* WCo3 (Pm-3n): r²SCAN average volume per atom 12 Å³ per atom [experiment: WCo3 (P63/mmc): volume 11.69 Å³/atom (diffraction)]
* orthorhombic intermetallic Fe5Pt4Ni (Pmmm): HSE (remark: doubtful: it includes the strain energy of another functional's geometry) ΔH_f -0.4 eV atom⁻¹